Benchmark for orthorhombic Ba2SiO4 (Pnma)

Volume: calculated: AM05 15.87 Å³/atom; PET-OMAD-S (machine-learned potential) 15.71 Å³/atom; BLYP 17.13 Å³/atom; LDA 15.07 Å³/atom; PBE 16.41 Å³/atom; revTPSS 15.92 Å³/atom; PBEsol 15.62 Å³/atom; r2SCAN 15.99 Å³/atom; HSE06 16.02 Å³/atom; r²SCAN+D3(BJ) 15.78 Å³/atom; PBE+D3 15.95 Å³/atom; r²SCAN+rVV10 15.73 Å³/atom; rigid-ion Morse (force field) 16.51 Å³/atom; revPBE 16.95 Å³/atom | lab: 15.84 Å³/atom (diffraction)
Density: calculated: r2SCAN 5.44 g/cm³; r²SCAN0 5.51 g/cm³; HSE06 5.43 g/cm³; PBEsol 5.569 g/cm³; r²SCAN+rVV10 5.53 g/cm³; r²SCANh 5.47 g/cm³ | lab: 5.48 g/cm³ (Eu2+-activated phosphor); 5.4 g/cm³